Simulation summary

We ran SevenNet-l3i5 (machine-learned potential) on Ti2NbWCo4Al4 (Cm) (remark: without LO-TO splitting) and found that its highest zone-center phonon is 390 cm⁻¹. We ran DFT (PBEsol) on Sr4Te3S (Pm-3m) (remark: without LO-TO splitting) and found that its highest zone-center phonon is 148 cm⁻¹. When Ag3TaS3Te (R3m) is calculated with MACE-MPA-0 (machine-learned potential) (remark: without LO-TO splitting), the highest zone-center phonon is 384 cm⁻¹. We ran MACE-MPA-0 (machine-learned potential) on Sr2Y2CuAgO8 (Amm2) (remark: without LO-TO splitting) and found that its highest zone-center phonon is 660 cm⁻¹. We ran PET-OMat-S (machine-learned potential) on U2CoPtGe (Pmc2_1) (remark: without LO-TO splitting) and found that its highest zone-center phonon is 254 cm⁻¹. When Zr2Pt7 (C2/m) is calculated with EAM (force field) (remark: without LO-TO splitting), the highest zone-center phonon is 190 cm⁻¹. We ran SevenNet-0+D3(BJ) (machine-learned potential) on CdSnCl6 (R-3) (remark: without LO-TO splitting) and found that its highest zone-center phonon is 316 cm⁻¹. When KInBr3 (R3) is calculated with PET-MAD-S 1.6+D3(BJ) (machine-learned potential) (remark: without LO-TO splitting), the highest zone-center phonon is 160 cm⁻¹. When BAl3P3As (P3m1) is calculated with PBEsol+D3(BJ) (remark: without LO-TO splitting), the highest zone-center phonon is 695 cm⁻¹. We ran CHGNet 0.3.0+D3(BJ) (machine-learned potential) on CS2 (P4_2/mnm) (P = 2 GPa) (remark: without LO-TO splitting) and found that its highest zone-center phonon is 1560 cm⁻¹. In experiments on CS2 (Cmce) at ambient pressure, the highest zone-centre phonon is 1530 cm⁻¹ (ATR infrared). When MoCr4Mg (F-43m) is calculated with PET-OMat-S (machine-learned potential) (remark: without LO-TO splitting), the highest zone-center phonon is 369 cm⁻¹. When SrCuTeF (P4/nmm) is calculated with DFT (PBEsol) (remark: without LO-TO splitting), the highest zone-center phonon is 270 cm⁻¹. When COS (R3m) (P = 4.5 GPa) is calculated with r²SCAN+D3(BJ) (remark: without LO-TO splitting), the highest zone-center phonon is 2048 cm⁻¹. When COS (R3m) is measured, the highest zone-centre phonon is 2004 cm⁻¹ (film, 65 K, infrared transmission at normal incidence). When TiRhAgAl (I-4m2) is calculated with vdW-DF-cx (remark: without LO-TO splitting), the highest zone-center phonon is 324 cm⁻¹. When NiAl3 (Pmmm) (+1.6% biaxial strain parallel to (001), zero out-of-plane strain) is calculated with r2SCAN meta-GGA (remark: without LO-TO splitting), the highest zone-center phonon is 393 cm⁻¹. We ran PET-MAD-S 1.6 (machine-learned potential) on ScZr2Rh4Zn (R-3m) (remark: without LO-TO splitting) and found that its highest zone-center phonon is 263 cm⁻¹.